Calculations on AlB2-type chromium diboride with PBEsol (remark: without LO-TO splitting) yield a top optical phonon of 949 cm-1.

With r2SCAN+D3(BJ), we obtain for BN in F-43m (+1% uniaxial strain along [001]) (remark: without LO-TO splitting) a top optical phonon of 1046 cm-1. As measured, unstrained BN (zinc blende, F-43m) has a highest zone-centre phonon of 1055 cm⁻¹ (UV Raman).